| formula | space group | theory | remark | result | measured |
|---|---|---|---|---|---|
| C1 Ge5 | Imm2 | N12 | - | calculated band gap 0.00 eV | - |
| Se | R-3 | PET-OMat-S+D3(BJ) (machine-learned potential) | - | cell volume per atom 25.9 A^3/atom | volume 27.51 Å³/atom (diffraction) |
| C1 Ga2 O1 | I-42d | PBEsol | - | m_h* (harmonic average over directions) 0.903 mₑ; isotropic shear modulus μ (Hill approximation) 75.82 GPa; E_Hill 194.9 GPa; C11 196.4 GPa; C12 130.6 GPa | - |
| hafnium aluminum nitride Hf2AlN3 | Immm | r²SCAN | without LO-TO splitting | top zone-centre optical mode 664 cm⁻¹ | - |
| As1 Cu3 S4 | P-43m | HSE12 | - | lowest zone-centre optic mode frequency (negative when imaginary) 68.51 cm⁻¹ | - |
| molybdenum ruthenium aluminum carbide Mo6RuAlC4 | P-6m2 | r²SCAN | - | cell volume per atom 12.2 A^3/atom | - |
| Al2 S1 Se2 | I41md | PET-OMat-S (machine-learned potential) | - | cell volume per atom 28.1 A^3/atom | - |
| Li3MgSc4Pt4 | P-1 | r²SCAN | - | calculated band gap 0.00 eV | - |